Computed values

[r²SCANh] Ca3Co2O7 (Cmc2_1): net magnetization = 0.00 Bohr magnetons per atom
[r²SCAN+rVV10] MoSSe (P-3m1): net magnetization = 0.00 Bohr magnetons per atom
[r2SCAN] Co2Ge7U3 (Cmmm): net magnetization = 0.00 Bohr magnetons per atom
[r²SCAN+rVV10] Ca2Ni3O8 (C2/m): net magnetization = 0.00 Bohr magnetons per atom
[r2SCAN] Ge2Mn2Sm (I4/mmm) (remark: 4f moments left out): net magnetization = 0.00 Bohr magnetons per atom; vs expt.: saturation moment per atom 0.82 μB (ThCr2Si2-type body-centred tetragonal, single crystal, SQUID magnetometry)
[r²SCAN+U] Mn(NO3)2 (Pa-3): net magnetization = 0.00 Bohr magnetons per atom
[r²SCAN+rVV10] S4Te2Zr3 (P3m1): net magnetization = 0.00 Bohr magnetons per atom
[r²SCAN+rVV10] Ba2Te3 (P-1): net magnetization = 0.00 Bohr magnetons per atom
[r2SCAN] CaRuO3 (Pnma): net magnetization = 0.40 Bohr magnetons per atom
[r²SCAN+rVV10] Mg6Ge2Si (Immm): net magnetization = 0.00 Bohr magnetons per atom
[r2SCAN] VMnGa5 (Cmmm): net magnetization = 0.42 Bohr magnetons per atom
[r²SCAN+rVV10] LaRhGe2 (Cmcm): net magnetization = 0.00 Bohr magnetons per atom
[r²SCAN+U] BiFeO15Pb4Ti4 (Cmm2): net magnetization = 0.00 Bohr magnetons per atom
[r2SCAN] CaO4Se (I4_1/a): net magnetization = 0.00 Bohr magnetons per atom
[LDA] GePrTi (P4/nmm) (remark: 4f moments left out): net magnetization = 0.00 Bohr magnetons per atom
[r²SCAN+rVV10] ScAsS (P4/nmm): net magnetization = 0.00 Bohr magnetons per atom
[r2SCAN] Li3PdSr (P-1): net magnetization = 0.00 Bohr magnetons per atom
[r2SCAN] TiGa6 (P63/mmc): net magnetization = 0.00 Bohr magnetons per atom
[r2SCAN] SnP2Se6 (R3): net magnetization = 0.00 Bohr magnetons per atom
[r²SCAN+rVV10] Rb2S4Te (C2/m): net magnetization = 0.00 Bohr magnetons per atom
[PBEsol] CaCoIn5 (P4/mmm): net magnetization = 0.00 Bohr magnetons per atom
[r2SCAN] LuPdZn (P-62m): net magnetization = 0.00 Bohr magnetons per atom
[r²SCAN+U] LiNi3O4 (C2/m): net magnetization = 0.12 Bohr magnetons per atom
[r2SCAN] BaCd (Pm-3m): net magnetization = 0.00 Bohr magnetons per atom
[OFR2] AlFe4Ge (P3m1): net magnetization = 0.00 Bohr magnetons per atom
[r2SCAN] CoSi2Tm (Cmcm) (remark: 4f moments left out): net magnetization = 0.00 Bohr magnetons per atom
[PBEsol] Cd2Ge2NSb3 (C2): net magnetization = 0.00 Bohr magnetons per atom
[r2SCAN] InSe2Ta (P-6m2): net magnetization = 0.00 Bohr magnetons per atom
[r²SCAN+rVV10] HfMoP (P-62m): net magnetization = 0.00 Bohr magnetons per atom
[r2SCAN] BiCu3O6 (Cmmm): net magnetization = 0.40 Bohr magnetons per atom
[r²SCAN0] LuInF6 (Fm-3m): net magnetization = 0.00 Bohr magnetons per atom
[HSE06+D3] SiSeS (P21/c): net magnetization = 0.00 Bohr magnetons per atom